Computed values

compound; symmetry; system; theory; theoretical band gap [eV]; experiment
Cs2PtP2; Pmma; -; HSE06; 1.64; -
SrInCl3; No. 36; -; HSE06; 3.92; -
Ba2LuSbO6; Fm-3m; -; G0W0 with spin-orbit coupling; 6.01; -
ordered ReSe1.5S0.5; No. 2; -; HSE06; 1.77; -
MoSi2P2Te2; No. 187; -; r²SCAN+rVV10; 0.49; -
Rb3MoO3F3; No. 146; -; HSE06; 5.57; -
LiZn2BO4; No. 31; -; HSE06; 4.86; -
Li2PbSnS4; No. 121; -; G0W0 with spin-orbit coupling; 2.49; -
BiFeS; P21/c; -; HSE06; 0.00; -
PtWO4; Cmmm; -; HSE06; 0.56; -
AlSbO4; P-421m; -; HSE06; 3.74; -
tetragonal BiOBr; P4/nmm; start: r²SCAN; GW (G0W0@r²SCAN); 3.51; band gap = 2.64 eV (PbFCl type)
CsRbPtC2; P3m1; -; HSE06; 1.93; -
KSbS2; No. 15; -; DD-r²SCANH with spin-orbit coupling; 2.60; band gap = 1.67 eV (polycrystal, 300 K, database entry flagged as not calculated)
ordered CdSn0.5Si0.5P2; No. 82; -; G0W0 with spin-orbit coupling; 2.03; -
LiV2ReO9; P3m1; -; r2SCAN; 1.68; -
Cs2TeO3 (cesium tellurite); No. 147; -; DD-r²SCANH with spin-orbit coupling; 6.40; -
rock-salt ytterbium monosulfide; -; -; HSE06; 0.63; band gap = 1.1 eV
KMoO3F; P-6m2; -; HSE06; 5.41; -
Na2SrCdSb2; No. 26; -; HSE06; 0.77; -
AsSI; P21/c; -; HSE06+D3; 2.54; -
Na2HgO2; No. 139; -; HSE06; 2.94; -
GaCl (gallium monochloride); No. 63; -; GW (G0W0@r²SCAN); 2.35; -
monoclinic silicon arsenide; No. 12; -; HSE06; 1.53; band gap = 1.45 eV (powder, diffuse reflectance)
NaBiS2 (sodium bismuth sulfide); No. 141; -; HSE06; 1.21; NaBiS2 (alloy, Fm-3m): band gap = 1.4 eV (nanostructure, optical absorption)
AgNOF6; No. 146; -; r²SCAN+D4; 1.88; -
InTaO3; No. 148; -; HSE06; 2.30; -
Mg2Ag2In; No. 160; -; PBEsol; 0.00; -
LiBF4 (lithium tetrafluoroborate); No. 88; -; HSE06; 10.97; -
Sr2PtBi; No. 139; -; r²SCAN+rVV10; 0.38; -
TlI3 (thallium triiodide); No. 12; -; HSE06; 1.67; -
layered LiVO2; No. 166; -; r²SCAN+U; 1.06; -